DFT results

According to DFT-LDA, the (100) surface of Sc5Al3 [I4/mmm] (10.9 Å film) has an average DOS within approximately ±0.2 eV of the Fermi level of 1.254 states/eV per atom.
At the hybrid DFT (HSE06) level, Zn incorporated on the Hg sublattice in Hg2Mo2O7 [P2/c] (sublattice concentration 1/8) shows a calculated maximum gap around the Fermi energy of 3.099 eV and a calculated electronic gap between occupied and empty levels of 3.099 eV.
According to DFT (r2SCAN), Mg substituting for Ag (site 1 of 2) in Pt5Ag3 [C2/m] (1 in 9) has an average DOS within approximately ±0.4 eV of the Fermi level of 0.797 states/eV per atom.
At the optB86b-vdW level, Tl incorporated on the In sublattice in HInO2 [P213] (sublattice concentration 1/8) shows a calculated maximum gap around the Fermi energy of 1.397 eV and a calculated electronic gap between occupied and empty levels of 1.397 eV. Experiment gives HInO2 (Pmn21) an optical gap of 3.7 eV (at an unstated temperature, by diffuse reflectance, on a powder).
According to DFT (r2SCAN), NbAl2Co [Fmmm] has a mass per unit volume of 5.654 g cm⁻³, an average nearest-neighbor distance of 2.714 Å, a mean bond length at the Al site for 12-fold coordination of 2.777 Å and a mean bond length at the Co site for 12-fold coordination of 2.777 Å.
At the MS1 level, Ag2TeS2Se [Cmc21] shows a harmonic average of the effective mass of holes over crystal directions of 1.019 mₑ.
According to DFT (r2SCAN), Mo3CrC4 [Imm2] has an a-axis lattice constant of 2.878 Å, a b of 11.07 Å, a cell length c of 4.968 Å, a mass per unit volume of 8.135 g cm⁻³, an average nearest-neighbor distance of 2.131 Å and a closest atom–atom distance of 2.116 Å.
According to DFT (PBEsol), CoCu5Al (11-20) [R3m] (t_film = 3.8 Å) has an E_surf of 1.84 J/m².